Computed values

SnGe2N4 (Cc) by MACE-MPA-0 (machine-learned potential) => formation energy 0.09 eV/atom
ScInN2, (010) film, about 9 Å thick, with Al for the outermost Sc by DFT-PBE => electron affinity 3.90 eV
lead monoselenide (Cmcm) by HSE06@PBE => theoretical smallest direct gap 1.212 eV; vs experimental value: PbSe (rocksalt, Fm-3m): smallest direct gap 0.29 eV (300 K, direct)
WVO4 (Cmmm) by DFT-PBE => net magnetic moment 0.35 μB/atom
chalcopyrite copper gallium ditelluride (I-42d), point defect Sb_Te, 1-in-16 replacement by DFT-r2SCAN => lattice constant a 6.019 Å, lattice constant c 12.09 Å, mean distance from the doped site to its 4 nearest neighbours 2.570 Å, change in volume per atom 0.128 %
Ga5N2P2As (R3m), neutral H interstitial, 40-atom cell, from the pure elements by DFT (LDA) => formation energy -0.02 eV
rutile SnO2 (P42/mnm), (101) surface, 10.8 Å film by r2SCAN+D3(BJ) => ionization energy 7.52 eV; vs experimental value: SnO2 (P42/mnm): ionisation energy 8.6 eV
α-germanium(II) selenide, ultrathin sheet, N = 3 layers by DFT (LDA) => ionization energy 4.45 eV; vs experimental value: GeSe (orthorhombic (GeS-type, Pnma)): ionisation energy 5.47 eV (photoemission)
SnSi3Ge4 (Cm), Al substituting for Si (site 1 of 3), 1 in 12 by DFT-r2SCAN => density of states within about 0.4 eV of the Fermi level 0.103 states/eV per atom
CaSc2ZrO6 (P21/c), (010) surface, 7.7 Å film by rigid-ion Morse (force field) => surface energy 1.31 J/m2
SnPtS2Se2 (Pm), ultrathin sheet, N = 3 layers by PBE+D3(BJ) => hole mass (harmonic mean over directions) 0.545 m_e
zirconium pentatelluride (Cmcm) by r2SCAN+D3(BJ) => formation energy -0.57 eV/atom
Cu2ZnO4 (Fddd), Ag substituting for Cu, 1 in 8 by DFT-PBE (remark: doubtful) => substitution energy 1.37 eV
PbSnSe2 (P4/nmm), (100) surface, 4.3 Å film by DFT-PBE => mean distance to the nearest neighbour 2.813 Å, distance between the film's outermost nuclei 2.023 Å, shortest distance between two atoms 2.788 Å
(010) ordered Mg0.6Cd0.4O surface (Immm), 8.9 Å thick by PET-OMat-S (machine-learned potential) => surface energy 0.60 J/m2
(100) δ′-dititanium nitride surface (I41/amd), 4.1 Å thick by DFT-PBEsol => density of states within about 0.2 eV of the Fermi level 0.574 states/eV per atom
TiTaRu2 (P4/mmm) by PET-OMat-S (machine-learned potential) => shear modulus (Hill average) 73.73 GPa, Young's modulus (Hill average) 199.4 GPa, elastic constant C11 327.4 GPa, elastic constant C12 153.6 GPa, elastic constant C13 194.3 GPa, elastic constant C33 288.6 GPa
ordered Mg0.5Cd0.5Te (P-4m2), point defect Ag_Mg, 1-in-8 replacement by DFT-PBEsol => substitution energy 2.26 eV
RuRhAl2 (P4/mmm), neutral point defect Rh_Ru, 32-atom supercell, referenced to the pure elements by DFT-PBE (remark: doubtful: it includes the strain energy of another functional's geometry) => formation energy -1.07 eV
PtNiSi (F-43m) by SevenNet-l3i5 (machine-learned potential) => volume 14.1 Å³/atom
(11-20) ordered AlAs0.5Sb0.5 surface (P3m1), 6.3 Å thick by PBE0@PBE => electron affinity 4.02 eV
germanium by Tersoff (force field) => volume 22.6 Å³/atom; vs experimental value: volume 22.64 Å³/atom (298 K, diffraction)
CoNiGe2 (Pmn21), (010) surface, 21.3 Å film by DFT-r2SCAN => surface energy 2.39 J/m2
Ti2MoSi6 (C222), Nb substituting for Mo, 1 in 4 by DFT-PBE => lattice constant a 4.724 Å, lattice constant b 8.179 Å, lattice constant c 6.535 Å, mean distance from the doped site to its 10 nearest neighbours 2.688 Å, change in volume per atom 0.772 %
Tl3As5O9 (P31m) by rev-vdW-DF2 => theoretical smallest direct gap 2.913 eV
SnP2O6 (R3), Si substituting for P (site 1 of 2), 25% Si by vdW-DF-C09 => net spin moment of the cell 0.998 μB, largest spin moment on one atom 0.267 μB
AlVC2 (P3m1) by DFT-PBE => lowest optical phonon at the zone centre (negative if imaginary) 124.3 cm⁻¹
(11-20) BiGaO3 surface (R3c), 11.0 Å thick by HSE06@PBE => theoretical band gap 3.58 eV
PtCuAl3 (P-3m1), point defect Pb_Al (next to 6 Al, 1 Cu and 4 Pt), 1-in-18 replacement by DFT-PBEsol (remark: doubtful: it includes the strain energy of another functional's geometry) => substitution energy 2.60 eV
PtNiGeSi (Pmn21), (010) surface, 10.8 Å film by DFT-r2SCAN => surface energy 1.56 J/m2
TiPdSi2 (Pmc21) by PET-OMAD-S (machine-learned potential) (remark: without LO-TO splitting) => highest zone-center phonon frequency 433 cm-1
(11-20) Al2NP surface (P3m1), 5.2 Å thick by PBEsol+D3 => ionization energy 5.34 eV